First-principles data

Compound, Symmetry, System, Functional, Remark, Result, measured
SrTe2, I4/mcm, -, hybrid DFT (HSE06), -, calculated E_g (direct) 2.05 eV, -
GeO8Ti3, C222, -, hybrid DFT (HSE06), -, volume 11 Å³/atom, -
orthorhombic Ni3Sn2(1 2 2) surface, -, non-spin-polarized, DFT (r2SCAN), -, work function 4.6 eV, -
dysprosium monoselenide, Fm-3m, -, DFT (r2SCAN), 4f moments left out, magnetization M 0.0 μB/atom, -
N2YZr, R-3m, -, DFT (r2SCAN), -, "relative spread of the superconducting gap over the Fermi surface (r2SCAN, with any SOC correction) 41 %; intrinsic London penetration depth from r²SCAN, with any correction for spin-orbit coupling 39 nm; clean-limit coherence length (r2SCAN, with any SOC correction) 463 nm; electron–phonon coupling constant times mean square phonon energy (r2SCAN, including any spin–orbit correction) 908 meV²; r2SCAN logarithmically averaged phonon energy ħω_log, with the spin-orbit coupling correction if any 37.6 meV", -
Mg4O9Ta2, P2_1/c, -, hybrid DFT (HSE06), -, high-frequency dielectric constant 3.75; lowest Γ-point optical vibrational wavenumber -78 cm-1; top of the phonon spectrum at Γ with the LO–TO correction applied 848 cm-1, -
Sr4V2O9, P-3c1, -, DFT (r2SCAN), -, volume 14 Å³/atom, -
ordered Ba0.2Sr0.8O, R-3m, temperature: 300, DFT (r2SCAN), -, c-axis lattice thermal conductivity at 300 K from the Boltzmann transport equation with r2SCAN 4.17 W/(m·K), -
AgInMg2Se4(1 1 0) surface, Pmn2_1, -, r²SCAN+rVV10, -, ionization potential 6.0 eV, -
Ba2Rh2Sn, Immm, -, DFT (r2SCAN), -, magnetization M 0.0 μB/atom, -
AgInS4Zn2, I-42m, -, hybrid DFT (HSE06), -, calculated band gap 2.2 eV, Ag0.5In0.5ZnS2 (alloy): optical gap = 1.95 eV (solid solution of ZnS and AgInS2)
PrS3Sm, R-3, -, the Bethe-Salpeter equation for an X-ray absorption spectrum (on r²SCAN's bands), -, BSE absorption cross-section at the first S K-edge peak 0.22 Mb, -
AsBePSn, Cc, -, hybrid DFT (HSE06), -, calculated E_g (direct) 1.55 eV, -
scheelite-type lithium gadolinium double molybdate, I-4, -, derived from Berry phases for the Born charges (r²SCAN+U), -, largest principal value of Z*(Mo) 5.80 e, -
pyrochlore La2Hf2O7, Fd-3m, (331) surface, DFT (r2SCAN), -, E_surf 1.3 J m⁻², -
CoSe8Ti4, C2/m, -, DFT (r2SCAN), the magnetic order is undecided, largest atom-resolved magnetic moment 1.90 μ_B; saturation magnetization 0.06 T; absolute value of the spin polarization at E_F 28 %; energy advantage of parallel spin alignment over the best alternative arrangement 3 meV per magnetic atom, -
thiospinel CuPt2S4, -, -, DFT (r2SCAN), -, magnetization M 0.0 μB/atom, -
Sr2CoSi2O7, P-421m, -, r²SCAN+U, -, volume 14 Å³/atom, -
beta-diboron trioxide, -, -, DFT (r2SCAN), -, K_0 174 GPa, "bulk modulus = 169 GPa (powder, synchrotron X-ray diffraction in a diamond anvil cell)"
Cu2Ga2Te3S, C2, -, hybrid DFT (HSE06), -, calculated E_g (direct) 1.45 eV; mass density 5.61 g/cm^3; energy relative to competing phases 29 meV per atom, -
AgGeInS4, I-4, -, hybrid DFT (HSE06), -, calculated E_g (direct) 2.83 eV, -
α-anhydrous beryllium sulfate, -, -, DFT (r2SCAN), -, formation energy from the elements -2.0 eV/atom, "formation enthalpy = -288.05 kcal/mol (α, 298 K)"
CuCrTeO6, P42nm, -, r²SCAN+U, -, magnetization M 0.1 μB/atom, -
Hf2Pd3Zn, P-3m1, -, DFT (r2SCAN), -, mass density 12.18 g/cm^3; energy relative to competing phases 78 meV per atom; cohesive energy E_c 5.10 eV/atom; N(E_F) 0.57 per eV per atom, -